Calculated properties

formula  symmetry  case  method  remark  calculated band gap [eV]  lab value
ordered PbSn4Se2.5Te2.5  No. 8  (001) biaxial strain, ε = -0.8%  HSE06  -  0.23  -
Ti-Pd-Zn compound TiPdZn2  No. 225  -  r²SCAN  -  0.00  -
magnesium thallium hydride (MgTlH3)  No. 221  (110) biaxial strain, ε = +2%  HSE06@PBE  -  1.38  -
ordered Hf0.25Ti0.75Se2  No. 215  -  LAK  -  0.42  -
ordered Sn0.25Si0.75  No. 115  -  HSE06@PBE  -  0.73  -
SnSiC2  P3m1  -  HSE06@PBE  -  1.61  -
Ba2AsTaO6  No. 123  in the unit cell of Ba2SbTaO6  PBEsol  -  0.00  -
LaLuSc2O6  P-3m1  -  PBEsol  -  3.04  -
ordered Sn0.5Ge0.5Bi2Se4  -  two-dimensional (2D) nanosheet, ε_biax = +2.4% in plane  HSE06  -  0.00  -
barium aluminum tin oxide (BaAl2SnO6)  No. 123  -  r²SCAN  -  0.00  -
ordered PdSe0.5Te0.5  No. 187  (0001) biaxial strain, ε = -2%  PBE+SOC  -  0.00  -
orthorhombic GeS  Pnma  -1% uniaxial strain along [010]  HSE06@PBE  -  1.62  unstrained GeS (Pnma): band gap 1.8 eV (300 K)
monoclinic WO3  P21/c  -0.8% uniaxial strain along [001]  HSE06@PBE  doubtful: the cells may differ in a second way, such as a distortion that only some of them made, so their differences needn't come from the stated change  2.96  unstrained WO3 (P21/c): band gap 2.72 eV
Sn3S2Se4  No. 146  at 1 GPa  PBE+D3(BJ)  -  0.46  -
ScBN2  No. 160  in the unit cell of InBN2  GW (G0W0@PBE)  -  3.53  -
ordered As2S2Te0.5Se0.5  No. 44  uniaxial [100] strain of +1.5%  r²SCAN+D3(BJ)  -  1.70  -
Ba2Ag2PBi  P-6m2  -  MS2  -  0.00  -
copper oxide (CuO)  No. 186  -  PBE+D3(BJ)  -  0.00  -
Ni-Al compound Ni3Al4  No. 12  (100) biaxial strain, ε = -2.4%  PBEsol  -  0.00  -
magnesium zinc oxide (Mg2ZnO3)  No. 12  -  PBE0@PBE  -  5.35  -
B1 ZnO  -  +1% equibiaxial strain in (001), other strain components zero  r²SCAN+D3(BJ)-ATM  -  1.47  unstrained ZnO (P63mc): band gap 3.3 eV (298 K)
scandium niobium oxide (ScNbO4)  No. 115  at 5 GPa  GLLB-SC  -  3.98  ScNbO4 (monoclinic wolframite-type, P2/c) at ambient pressure: band gap 4.8 eV (powder, UV-vis diffuse reflectance)
titanium tungsten arsenide (TiWAs2)  No. 44  (010) biaxial strain, ε = +0.5%  HSEsol  -  0.00  -
LiSbO2  No. 99  -  LDA  -  1.33  -
RuNiGeSi  P4mm  on the lattice of RuPtGeSi  PBE  -  0.00  -
magnesium silicide (Mg2Si)  No. 225  -  GW (G0W0@PBE)  -  0.62  band gap 0.77 eV (extrapolated to 0 K)
scheelite-type SrWO4  -  uniaxial [001] strain of +2.4%  optB88-vdW  -  4.45  -
ordered Sn0.125Si0.375Ge0.5  No. 215  -  PBEsol  -  0.22  -
indium aluminum sulfide (InAlS3)  No. 8  -  revPBE+D3(BJ)  -  0.79  -
Ca-Ti-Co compound CaTiCo10  No. 191  (0001) biaxial strain, ε = -3%  PBE  doubtful  0.00  -
ordered Sn0.5Ge0.5Si2P4  No. 6  in the unit cell of SnGeSi4As8  r²SCAN+D3(BJ)  -  0.00  -
ordered Mg0.5Cd0.5SnO3  No. 146  -  PBEsol  -  1.70  -